Simulation summary

Cd2SnGeP4 [I-4], +1.2% biaxial strain in the (100) plane / DD-RSH-CAM+SOC / computed band gap 1.28 eV
Y2NiPtC [P4/mmm] / DFT-PBEsol / resistivity times mean free path, ρλ (in the basal plane) 19.52 10⁻¹⁶ Ω m² / resistivity times mean free path, ρλ (along c) 9.206 10⁻¹⁶ Ω m² / Poisson's ratio (Hill average) 0.302 / longitudinal speed of sound in a polycrystal 4.971 km/s / transverse speed of sound in a polycrystal 2.645 km/s / elastic Debye temperature 340.7 K
Ni2PdO4 [Cmmm] / r2SCAN-L / net moment 0.00 μB/atom
tetragonal La3FeSb [P4mm] / DFT-r2SCAN / lattice constant a 5.290 Å / lattice constant c 5.146 Å / density 6.852 g/cm³
cubic MoCd4 [Im-3m] / DFT-r2SCAN / lowest optical phonon at the zone centre (negative if imaginary) 30.82 cm⁻¹
L12 ZrPt3 [Pm-3m] / WC / density of states within about 0.2 eV of the Fermi level 0.163 states/eV per atom / mean Fermi velocity 3.793 10⁵ m/s
rhombohedral Sr2BiSbO6 [R-3] / PBEsol+U+D3(BJ) / computed band gap 2.31 eV
AgHg2AlS4 [I-42m] / vdW-DF3-opt1 / energy of formation -0.53 eV/atom
tetragonal Nb2WAl [P4/mmm] / DFT-r2SCAN / computed band gap 0.00 eV
rhombohedral Ga2NAs [R3m] / PET-OMAD-S (machine-learned potential) (remark: without LO-TO splitting) / top optical phonon 544 cm-1
tetragonal LaScPt2Zn [I-4m2] / DFT-HSE06 / volume 21.0 Å³/atom
monoclinic ScIn2AlO6 [C2/m] / MACE-MPA-0+D3(BJ) (machine-learned potential) / energy of formation -2.56 eV/atom
cubic zirconium trialuminide / DFT-PBEsol (remark: without LO-TO splitting) / top optical phonon 329 cm-1
hexagonal YZrB4 [P6/mmm] / DFT-PBEsol / volume 10.9 Å³/atom
trigonal ordered GaTe0.5S0.5 [P-3m1], strained +6.75% in shear between [1-100] and [0001] / r2SCAN+D4 / computed band gap 1.08 eV
SrTe [P63/mmc], at 6 GPa / DFT (LDA) / lowest optical phonon at the zone centre (negative if imaginary) 101.2 cm⁻¹
hexagonal Sc3CuAl3Si2 [P-62m] / vdW-DF2 / computed band gap 0.00 eV
rhombohedral Ta2Ti3Ir [R-3m] / DFT-HSE06 / energy of formation -0.46 eV/atom
orthorhombic CdHg2ZnS4 [Amm2] / DFT-HSE06 / computed band gap 1.34 eV
tetragonal BaAlGaSn2 [I-4m2] / DFT-PBEsol / Drude plasma energy (mean over directions) 4.734 eV / Drude plasma energy (in the basal plane) 4.928 eV / Drude plasma energy (along c) 4.322 eV / resistivity times mean free path, ρλ (mean over directions) 17.07 10⁻¹⁶ Ω m² / resistivity times mean free path, ρλ (in the basal plane) 16.15 10⁻¹⁶ Ω m² / resistivity times mean free path, ρλ (along c) 19.26 10⁻¹⁶ Ω m²
orthorhombic BaPtInSn2 [Imm2], biaxial ε∥ = -0.8%, (001) plane / DFT-PBEsol / density of states within about 0.2 eV of the Fermi level 0.395 states/eV per atom / energy relative to the unstrained cell 0.996 meV/atom / mean in-plane stress, positive in tension -0.742 GPa
tetragonal Li2TlAlSe4 [I-4], biaxial ε∥ = -3%, (001) plane / PET-OMAD-S (machine-learned potential) / energy relative to the unstrained cell 5.237 meV/atom / mean in-plane stress, positive in tension -1.185 GPa
Sr2AlNbO6 [I4/m] / DFT-PBEsol / lattice constant a 5.486 Å / lattice constant c 7.774 Å / density 5.551 g/cm³ / mean distance to the nearest neighbour 2.068 Å / shortest distance from Al to its first shell of neighbours 1.909 Å / longest distance from Al to its first shell of neighbours 1.910 Å
tetragonal HgZn4SSe4 [I-4m2] / DFT-HSE06 (remark: without LO-TO splitting) / top optical phonon 293 cm-1
W2IrRu [I4/mmm] / MS-B86bl / density of states within about 0.2 eV of the Fermi level 0.737 states/eV per atom / mean Fermi velocity 6.131 10⁵ m/s
Te [P3121], +0.5% uniaxial strain along [0001] / PBEsol+D3 (remark: doubtful: it relaxed to a cell whose proportions differ from the given one's by over 8%) / volume 30.9 Å³/atom; vs measured: unstrained Te (P3121): volume = 33.99 Å³/atom (diffraction)
rhombohedral AuInS2 [R-3m] / DFT-PBEsol / mean electron mass 0.19 m_e
tetragonal Rb3CdH5 [I4/mcm], +2.4% (001) biaxial strain, out-of-plane dimension fixed / DFT (LDA) / computed band gap 2.84 eV
orthorhombic W2CrMo3 [Amm2] / PET-OMat-S (machine-learned potential) / transverse speed of sound in a polycrystal 3.037 km/s / elastic Debye temperature 407.2 K
tetragonal Mg2CdZnTe4 [P-4m2], biaxial ε∥ = +3%, (110) plane / SCAN / computed smallest direct gap 1.673 eV
InScAlN3 [C2/m] / SCAN+rVV10 (remark: doubtful: it includes the strain energy of another functional's geometry) / energy of formation -1.14 eV/atom
InAlWO6 [P-31c], +1% biaxial strain in the (0001) plane / LC-ωPBE (remark: doubtful: the run may have ended in a false, metastable or unconverged electronic or spin state) / computed band gap 9.86 eV